[DFT-r2SCAN] rhombohedral SnCO4 [#166]: density = 2.999 g/cm³, mean distance to the nearest neighbour = 1.504 Å, lattice constant a = 5.350 Å, lattice constant c = 26.09 Å, mean distance from the C site to its 4 nearest neighbours = 1.373 Å
[DFT-PBE] orthorhombic CuCaOS [#47]: longest distance from Ca to its first shell of neighbours = 2.898 Å
[PBE+U] hexagonal TiEuGe3O9 [#188]: volume = 14.6 Å³ per atom
[DFT-r2SCAN] tetragonal NbTiSr2O6 [#123], ε_biax = +0.8% in the (100) plane: density of states within about 0.2 eV of the Fermi level = 0.222 states/eV per atom, energy relative to the unstrained cell = 1.572 meV/atom, mean in-plane stress, positive in tension = 2.763 GPa
[MACE-MPA-0 (machine-learned potential)] Pb4Sb2O [I4/mmm]: formation energy = -0.27 eV per atom
[SevenNet-l3i5 (machine-learned potential)] In2GaAlSb4 [P-4m2]: formation energy = -0.13 eV per atom
[PET-OMAD-S (machine-learned potential)] zincblende gallium(III) phosphide [#216] (remark: without LO-TO splitting): highest zone-center phonon frequency = 347 cm⁻¹ [experimental value: highest zone-centre phonon 366 cm⁻¹ (300 K, infrared reflectivity)]
[DFT-r2SCAN] PtTiS3Se, ultrathin sheet (remark: doubtful): electron affinity = 5.31 eV
[HSEsol] WMoS4, ultrathin sheet, in-plane uniaxial ε = +3%, ⊥ shortest lattice translation: computed smallest direct gap = 2.123 eV
[DFT (LDA)] trigonal Be3HgS3Se [#156]: computed smallest direct gap = 1.038 eV
[PET-MAD-S 1.6+D3(BJ) (machine-learned potential)] orthorhombic TiHfZr2O8 [#71], under biaxial strain of +1.6% in the (001) plane, other dimensions fixed: energy relative to the unstrained cell = 11.59 meV/atom, mean in-plane stress, positive in tension = 9.261 GPa
[PBE+SOC] cubic boron nitride: computed band gap = 4.53 eV [experimental value: band gap 6.0 eV (cubic, uncertainty 0.5 eV, X-ray emission spectra)]